| Crystal | Symmetry | Functional | Result | experimental value |
|---|---|---|---|---|
| HfIn2O8Te | Cmmm | HSE06 | optical permittivity ε_opt 3.94; n 1.98; optical anisotropy Δn 0.159; normal-incidence reflectivity from ε_∞ 0.109; α_el 17.7 Å³ per formula unit | - |
| FeAu3O6 | C2/m | r2SCAN+U and HSE06 | optical permittivity ε_opt 6.56; lattice contribution to the static dielectric constant 4.86; n 2.56; optical anisotropy Δn 0.637; normal-incidence reflectivity from ε_∞ 0.192; α_el 20.1 Å³ per formula unit | - |
| T′-CuO4Sm2 | I4/mmm | HSE06 | optical permittivity ε_opt 4.66; n 2.16; optical anisotropy Δn 0.270; normal-incidence reflectivity from ε_∞ 0.135; α_el 12.0 Å³ per formula unit | electronic permittivity 6.5 (single crystal, in the basal plane, 300 K, infrared reflectance) |
| S3Ti | Cmcm | r2SCAN and r2SCAN+rVV10 | optical permittivity ε_opt 9.56; lattice contribution to the static dielectric constant 3.73; n 3.09; optical anisotropy Δn 1.036; normal-incidence reflectivity from ε_∞ 0.261; α_el 13.3 Å³ per formula unit | - |